DFT results

* B4P3N (space group P-43m, cubic): PW91 computed band gap 0.69 eV
* WGe (space group P213, cubic), P(Ge), 25% P doping: revTPSS density of states within about 0.4 eV of the Fermi level 0.581 states/eV per atom
* GeSb2S2Te2 (space group R3m, rhombohedral), ultrathin sheet, 2 layers thick: r2SCAN+rVV10 (remark: doubtful) ionization potential 6.28 eV
* tetradymite-type Sb2SeTe2 (space group R-3m, rhombohedral), ultrathin sheet, 1 monolayer: HSE03 computed smallest direct gap 1.157 eV [measured: bulk Sb2SeTe2 (R-3m): band gap 0.34 eV (296 K, optical transmission)]
* (11-20) CdPb surface (space group R-3m, rhombohedral), 10.1 Å thin film: MACE-MPA-0 (machine-learned potential) surface energy 0.30 J/m²
* NbMoS2Se2 (space group P-6m2, hexagonal), Cl(S), on 1 of 8 sublattice sites: GFN1-xTB (tight binding) density of states within about 0.4 eV of the Fermi level 0.458 states/eV per atom
* YHfTi2 (space group Pmm2): PBE volume 22.2 Å³ per atom
* (11-20) CdZnS2 surface (space group P3m1, trigonal), 3.9 Å thin film: PBEsol electron affinity 3.57 eV
* rutile GeO2: r2SCAN lattice constant a 4.411 Å, lattice constant c 2.870 Å, density 6.223 g/cm³, mean distance to the nearest neighbour 1.877 Å, shortest distance between two atoms 1.877 Å [measured: a = 4.396 Å (298 K, X-ray powder diffraction), density 6.239 g/cm³ (tetragonal, 298 K)]
* zircon-type YVO4, Vac(Y)^{×}, supercell of 36 atoms: r2SCAN mean outward shift of the defect site's first shell of neighbours 0.075 Å, largest shift of a host atom 0.128 Å
* (0 0 1) anatase HfO2 surface (space group I41/amd, tetragonal), 10.5 Å thin film: PBE (remark: doubtful: it includes the strain energy of another functional's geometry) surface energy 1.21 J/m²
* (11-20) RuPt surface (space group P-6m2, hexagonal), 8.2 Å thin film: r2SCAN surface energy 2.45 J/m²
* alpha-V2O5 (space group Pmmn, orthorhombic), ultrathin sheet, 2 layers thick: PBE+D3(BJ) electron affinity 6.81 eV [measured: V2O5 (Pmmn): electron affinity 6.46 eV]
* (0 1 0) B33 HfNi surface (space group Cmcm, orthorhombic), 19.4 Å thin film: PET-OMAD-S (machine-learned potential) surface energy 1.62 J/m²
* Mg5Hg3 (space group P63/mcm, hexagonal), Hg(Mg)^{×} (8-fold site), supercell of 32 atoms: SCAN density of states within about 0.4 eV of the Fermi level 0.280 states/eV per atom
* MgZnO2 (space group R3m, rhombohedral), V(Zn)^{×}, 28-atom cell, μi = μi(pure element): optB88-vdW (remark: doubtful: it includes the strain energy of another functional's geometry) defect formation energy 6.02 eV